Simulation summary

Formula & Symmetry & System & Method & Remark & Result & experimental value \\
\hline
Pd3Au2Al & Cmmm & (010) surface, 6.2 Å film & hybrid DFT (HSE06) & doubtful: it includes the strain energy of another functional's geometry & surface formation energy 1.4 J/m2 & - \\
HfZrAg & #123 & - & DFT (PBEsol) & - & density of electronic states g(E) within roughly 0.2 eV on either side of the Fermi level 0.517 states/eV per atom & - \\
Li₄Sr₃Si₂N₆ & #12 & neutral Si monovacancy (VSi), 45-site supercell, all Δμ = 0 relative to the elemental phases & DFT (PBEsol) & - & formation enthalpy 9.8 eV & - \\
low-temperature orthorhombic La₂NiO₄ & - & - & DFT (LDA) & doubtful: the moment doesn't fit the electron count, so bands are partly filled on this k-mesh & maximum site-projected spin moment 1.034 μ_B & ordered moment = 1.7 μB (for Ni, roughly, by neutron diffraction) \\
SrInN & P4/nmm & (100) surface, 7.7 Å film & vdW-DF2 & doubtful: the gap is so narrow that the bands may be crossed or inverted & theoretical direct band gap 0.633 eV & - \\
NaSrBO₃ (sodium strontium orthoborate) & #14 & Pb-on-Na substitution (PbNa), 1 out of 8 & DFT (r2SCAN) & - & total spin moment per cell 1 μ_B; maximum site-projected spin moment 0.154 μ_B & - \\
PdIn₄ & #125 & (0 0 1) surface, thickness t = 11.6 Å & DFT (r2SCAN) & doubtful & surface formation energy 0.5 J/m2 & - \\
In₃Ga₂AlAs₆ & #6 & neutral As-on-Ga antisite defect (AsGa) (site 1 of 2), 24-site supercell, all Δμ = 0 relative to the elemental phases & DFT (PBEsol) & - & formation enthalpy 1.7 eV & - \\
Cu₂ZrS₃ & #12 & - & hybrid DFT (HSE06) & - & V/N 19 Å3/atom & - \\
Bi₂SO₆ & #15 & Se-on-S substitution (SeS), 1 out of 4 & DFT (r2SCAN) & - & a 14.26 angstrom; b lattice parameter 4.274 angstrom; lattice parameter c 8.221 angstrom; mean dopant–neighbour distance over the 4 closest atoms 1.643 angstrom; volumetric strain based on volume per atom 1.812 % & - \\
MgPt₂Ga & #69 & - & r2SCAN+rVV10 & - & V/N 15 Å3/atom & - \\
BaMnIrAs₂ & #119 & - & DFT (PBEsol) & not the ground state & density of electronic states g(E) within roughly 0.2 eV on either side of the Fermi level 0.576 states/eV per atom; spin polarization near E_F -11.51 %; Voigt–Reuss–Hill shear modulus 40.17 GPa; isotropic Young's modulus in the Voigt–Reuss–Hill (VRH) scheme 104.0 GPa; elastic tensor component C11 146.3 GPa; elastic tensor component C12 63.86 GPa & - \\